Computed values

r2SCAN+D4 gives the B1 rubidium bromide (110) surface (9.9 Å thick layer) an electron affinity of 1.2 eV. DFT-LDA gives the Zn3CdO4 (11-20) surface (P3m1, no. 156) (6.7 Å thick layer) an electron affinity of 5.3 eV. DFT-LDA gives the AgSc2NaO4 (010) surface (C2/m, no. 12) (4.8 Å thick layer) an electron affinity of 2.7 eV. GGA-PBE predicts that the point defect Se_Te⁰ (next to 2 Bi and 1 Sc) in a sheet of ScBiSeTe2 (20 atoms per supercell) (remark: doubtful) has an electron affinity of 4.6 eV. DFT-LDA predicts that the Zn2MgSe3 (11-20) surface (P3m1, no. 156) (6.1 Å thick layer) has an electron affinity of 3.8 eV. GGA-PBEsol gives the zinc-blende gallium phosphide (110) surface (F-43m, no. 216) (11.7 Å thick layer) an electron affinity of 4.3 eV. In experiments on it, the electron affinity is 3.74 eV ((110) face, photoemission ionisation energy less the band gap). rev-vdW-DF2 gives a 2D sheet of α-germanium selenide (Pnma, no. 62) (number of layers: 1) an electron affinity of 3.5 eV. As measured, GeSe (Pnma) has an electron affinity of 4.27 eV (ionisation energy less the band gap). HSE06@PBE predicts that a 2D sheet of ZnCdCl4 (C2/m, no. 12) (number of layers: 1) has an electron affinity of 3.4 eV. DFT-LDA gives the Cd2SeTe (11-20) surface (P3m1, no. 156) (6.7 Å thick layer) an electron affinity of 4.2 eV. HSE gives the Zn2STe (11-20) surface (P3m1, no. 156) (6.1 Å thick layer) an electron affinity of 3.1 eV. r²SCAN gives the SnGe (10-10) surface (P63mc, no. 186) (H-capped slab of thickness 3.7 Å) an electron affinity of 3.4 eV. DFT-LDA predicts that the c-boron nitride (110) surface (19.1 Å thick layer) has an electron affinity of 4.6 eV. In experiments on BN (cubic, F-43m), the electron affinity is -0.3 eV. GGA-PBEsol predicts that a (110) film of AlAs (about 12 Å thick, with Sb for the outermost As) has an electron affinity of 4.2 eV. SCAN predicts that the Zn5Se4Te (11-20) surface (R3m, no. 160) (8.0 Å thick layer) has an electron affinity of 3.4 eV. r²SCAN gives the (001) face of CaI2 (calcium iodide) (Pnnm, no. 58) (11.4 Å thick layer) an electron affinity of 2.2 eV. r²SCAN gives the (100) face of anhydrite (calcium sulfate) (Cmcm, no. 63) (10.5 Å thick layer) an electron affinity of 1.3 eV. r²SCAN predicts that the HfSi4C5 (100) surface (I-4, no. 82) (10.6 Å thick layer) has an electron affinity of 5.1 eV. GGA-PBEsol gives the (010) face of AgCuS (silver copper sulfide) (Cmcm, no. 63) (13.4 Å thick layer) an electron affinity of 4.6 eV. rVV10 predicts that a 2D sheet of NiCdCl4 (C2/m, no. 12) (number of layers: 1) has an electron affinity of 5.8 eV. GGA-PBEsol predicts that the Pb3SSe2 (11-20) surface (P-3m1, no. 164) (4.3 Å thick layer) has an electron affinity of 3.1 eV. GGA-PBEsol predicts that a sheet of HfSSe (C2/m) (5 layers) has an electron affinity of 5.2 eV. DFT-LDA gives the point defect V_Mo⁰ in a sheet of MoS2 (molybdenum disulfide) (with +1.5% equibiaxial in-plane strain applied to a 36-atom cell) an electron affinity of 5.8 eV. RPBE predicts that the In2SeS (100) surface (Pmn21, no. 31) (8.1 Å thick layer) has an electron affinity of 4.3 eV. PBE0@PBE predicts that the GeSiO4 (110) surface (C2221, no. 20) (10.0 Å thick layer) has an electron affinity of 3.3 eV. HSE06@PBE gives the (100) surface of LiBeAs (P4/nmm) (7.5 Å film) an electron affinity of 2.5 eV. LAK gives the tetragonal barium peroxide (001) surface (I4/mmm, no. 139) (16.9 Å thick layer) an electron affinity of 1.8 eV. GGA-PBEsol predicts that the α-bismuth oxide (010) surface (P21/c, no. 14) (4.0 Å thick layer) has an electron affinity of 2.3 eV. DFT-LDA predicts that a 2D sheet of Ga2TeSe (R3m, no. 160) (2-layer) (remark: doubtful) has an electron affinity of 4.1 eV. r2SCAN+D3(BJ) gives a 2D sheet of SbGaSe2Te (C2/m, no. 12) (2-layer) an electron affinity of 4.7 eV. LAK gives the (010) surface of Bi3SbSeTe5 (Cm) (4.3 Å film) an electron affinity of 3.4 eV. HSE06@PBE predicts that the (0001) surface of akimotoite (MgSiO3) (R-3) (13.7 Å film) has an electron affinity of 0.9 eV. GGA-PBEsol predicts that the Ge2Sn (11-20) surface (P-3m1, no. 164) (H-capped slab of thickness 8.4 Å) has an electron affinity of 3.7 eV.